crystal & symmetry & case & theory & remark & result & observed \\
\hline
C6H6N2O2Te & P-1 & P = 1.5 GPa & DSH & - & calculated Eg^dir 3.917 eV & - \\
Tl2VSCl5 & I4mm & - & LAK & doubtful: the result may owe much to the strain of another method's geometry & calculated band gap 1.10 eV & - \\
Cu2HgSiS4 & I-42m & at 2 GPa & GGA-PBEsol & - & mean atomic volume 18.4 Å^3/atom & - \\
C18H12 & C2/c & - & HSE06+D3 & - & lattice parameter a 22.54 Å; unit cell dimension b 6.057 Å; unit-cell parameter c 8.396 Å; mass density 1.331 g/cm^3; average distance from each atom to its closest neighbor 1.147 Å; lattice angle β of the conventional cell 96.14 deg & b = 6.196 Å (X-ray diffraction, on the paper's own axes) \\
ordered ScTe0.75Se0.25 & Cmmm & Imma ordering, 42% unlike pairs & MS-B86bl & - & electronic density of states near the Fermi level (within about 0.4 eV) 0.598 states/eV per atom & - \\
SnHfMoS6 & P3m1 & - & rMS-RPBEl & doubtful: it includes the strain energy of another functional's geometry & formation energy per atom -0.66 eV atom⁻¹ & - \\
Ti5CrMn6 & Immm & P = 10 GPa & DFT-LDA & - & electronic density of states near the Fermi level (within about 0.4 eV) 0.892 states/eV per atom & - \\
Ir2PtNi & Cmcm & - & vdW-DF2 & doubtful: it includes the strain energy of another functional's geometry & E − E(I-4m2) 70.18 meV atom⁻¹ & - \\
TbPtP & F-43m & - & BEEF-vdW & - & maximum spin magnetic moment on a single atom 5.752 μ_B & - \\
Bi2S2Te & Immm & - & HSE06 hybrid DFT & - & mass density 6.240 g/cm^3; average distance from each atom to its closest neighbor 2.861 Å; lattice parameter a 4.234 Å; unit cell dimension b 5.502 Å; unit-cell parameter c 13.93 Å; mean bond length between the Bi site and its 6 nearest neighbours 2.907 Å & - \\
BaNpO3 & Pm-3m & - & PBEsol+SOC & - & maximum spin magnetic moment on a single atom 2.657 μ_B; largest orbital moment magnitude on any atom 2.338 μ_B & - \\
BeMg3S2Se2 & R3m & - & GGA-PBEsol & - & softest optical mode frequency at q = 0 (negative if unstable) 39.97 cm^-1; direction-averaged optical dielectric constant 4.765; long-wavelength index of refraction (isotropic average) 2.183; birefringence (ne − no) -0.030 & - \\